First-principles data

HSE06 predicts that boron nitride (BN) [Fmm2] has a calculated minimum vertical gap between the valence and conduction bands of 5.93 eV. In experiments on BN (hexagonal (h-BN), P63/mmc), the smallest direct gap is 6.45 eV (film, doped, 300 K, photocurrent excitation spectroscopy).
HSE06 gives Li6TeS2 [P-31m] a calculated minimum vertical gap between the valence and conduction bands of 3.34 eV, a bandgap calculated with spin–orbit coupling (SOC) of 3.17 eV, a crystal density of 2.04 g/cm^3 and an E_compound − E_competing phases of 127 meV atom⁻¹.
HSEsol gives La3BiO6 [Ia-3] a calculated minimum vertical gap between the valence and conduction bands of 3.54 eV, a bandgap calculated with spin–orbit coupling (SOC) of 3.13 eV, a crystal density of 6.82 g/cm^3 and an E_compound − E_competing phases of 55 meV atom⁻¹.
HSE06 predicts that yttrium oxide chloride (YOCl) [Pmmn] has a calculated minimum vertical gap between the valence and conduction bands of 6.59 eV and a bandgap calculated with spin–orbit coupling (SOC) of 6.58 eV.
HSEsol predicts that SrZnO2 [Pnma] has a calculated minimum vertical gap between the valence and conduction bands of 3.92 eV, a bandgap calculated with spin–orbit coupling (SOC) of 3.91 eV, a crystal density of 5.75 g/cm^3 and an E_compound − E_competing phases of -10 meV atom⁻¹. When SrZnO2 (Pnma) is measured, the band gap is 3.95 eV (nanostructure, optical absorption edge).
HSE06 gives Sc3BO6 [Pnma] a calculated minimum vertical gap between the valence and conduction bands of 6.30 eV.
r2SCAN gives Ge2SiO6 [P4_2/mnm] a calculated minimum vertical gap between the valence and conduction bands of 3.50 eV.
HSE06 gives ordered B2Se1.5S1.5 [P-62c] a calculated minimum vertical gap between the valence and conduction bands of 2.95 eV.
HSE06 gives gallium orthovanadate (GaVO4) [R-3] a calculated minimum vertical gap between the valence and conduction bands of 4.45 eV and a bandgap calculated with spin–orbit coupling (SOC) of 4.43 eV.
HSE06 predicts that germanium(IV) sulfide (GeS2) [I-42d] has a calculated minimum vertical gap between the valence and conduction bands of 3.78 eV and a bandgap calculated with spin–orbit coupling (SOC) of 3.75 eV. Measurements on GeS2 (phase not stated) find a band gap of 3.4 eV.
r2SCAN gives KCoO2 [P4/nmm] a calculated minimum vertical gap between the valence and conduction bands of 1.51 eV.
HSE06 gives alamosite (lead(II) metasilicate) a calculated minimum vertical gap between the valence and conduction bands of 4.35 eV, a bandgap calculated with spin–orbit coupling (SOC) of 4.10 eV, a crystal density of 6.14 g/cm^3 and an E_compound − E_competing phases of -14 meV atom⁻¹. Experimentally, it has a density of 6.49 g/cm³ (crystalline).
HSE06 predicts that ordered Ga0.5Al1.5O3 [R3] has a calculated minimum vertical gap between the valence and conduction bands of 6.91 eV. When Ga0.5Al1.5O3 (alloy, R-3c) is measured, the band gap is 7.88 eV (film, XPS energy-loss onset).
HSE06 predicts that Sr2Mn2O4Se [Pnma] has a calculated minimum vertical gap between the valence and conduction bands of 3.16 eV, a crystal density of 4.62 g/cm^3 and an E_compound − E_competing phases of -38 meV atom⁻¹.
HSE06 predicts that boron monosulfide (BS) [C2/m] has a calculated minimum vertical gap between the valence and conduction bands of 3.41 eV.
HSE06 predicts that ordered Ba0.5Sr0.5Mg2N2 [P-3m1] has a calculated minimum vertical gap between the valence and conduction bands of 2.18 eV and a bandgap calculated with spin–orbit coupling (SOC) of 1.95 eV.
HSE06 gives Ca2Pb2Mg2WTeO12 [P1] a calculated minimum vertical gap between the valence and conduction bands of 4.06 eV.
HSE06 predicts that NaSr4SiS4 [P-42m] has a calculated minimum vertical gap between the valence and conduction bands of 1.12 eV and a bandgap calculated with spin–orbit coupling (SOC) of 0.72 eV.
HSE06 predicts that hexagonal diamond elemental silicon [P6_3/mmc] has a calculated minimum vertical gap between the valence and conduction bands of 1.70 eV. In the lab, Si (phase not stated) shows a smallest direct gap of 3.4 eV (4.2 K, at Γ point).
HSE06 predicts that NiGeO3 [R-3] has a calculated minimum vertical gap between the valence and conduction bands of 4.95 eV, a crystal density of 6.21 g/cm^3 and an E_compound − E_competing phases of 25 meV atom⁻¹.
HSE06 gives Ca4Al6O12(O2) [Fmm2] a calculated minimum vertical gap between the valence and conduction bands of 4.97 eV and a crystal density of 2.56 g/cm^3.
HSE06 predicts that Cs2LiScAs2 [P-4m2] has a calculated minimum vertical gap between the valence and conduction bands of 2.29 eV.
HSE06 predicts that Nd3Au3Sb4 [I-43d] (remark: 4f levels left out) has a calculated minimum vertical gap between the valence and conduction bands of 1.03 eV.
HSE06 predicts that sulvanite copper niobium sulfide [P-43m] has a calculated minimum vertical gap between the valence and conduction bands of 3.12 eV.
HSE06 gives Ag2GaBSe4 [I-4] a calculated minimum vertical gap between the valence and conduction bands of 1.94 eV, a bandgap calculated with spin–orbit coupling (SOC) of 1.88 eV, a crystal density of 5.76 g/cm^3 and an E_compound − E_competing phases of 25 meV atom⁻¹.
HSE06 gives samarium(III) metaphosphate (SmP3O9) [C222_1] (remark: 4f levels left out) a calculated minimum vertical gap between the valence and conduction bands of 7.58 eV.
HSE06 predicts that Ta7O13N3 [R3m] has a calculated minimum vertical gap between the valence and conduction bands of 3.58 eV, a bandgap calculated with spin–orbit coupling (SOC) of 3.55 eV, a crystal density of 4.16 g/cm^3 and an E_compound − E_competing phases of 196 meV atom⁻¹.
HSE06 predicts that PbBi2O4 [C2/m] has a calculated minimum vertical gap between the valence and conduction bands of 1.90 eV and a bandgap calculated with spin–orbit coupling (SOC) of 1.61 eV.
r²SCAN+rVV10 gives Pb2CdS3 [P-3m1] a calculated minimum vertical gap between the valence and conduction bands of 1.07 eV.
HSE06 predicts that In4Se3S3 [I41md] has a calculated minimum vertical gap between the valence and conduction bands of 1.64 eV.
HSE06 gives CsCuZnHfS4 [Ama2] a calculated minimum vertical gap between the valence and conduction bands of 3.34 eV.
HSE06+D3 predicts that MgCd2ZnGe4N8 [P1] has a calculated minimum vertical gap between the valence and conduction bands of 3.09 eV, a bandgap calculated with spin–orbit coupling (SOC) of 3.09 eV, a crystal density of 6.21 g/cm^3 and an E_compound − E_competing phases of 26 meV atom⁻¹.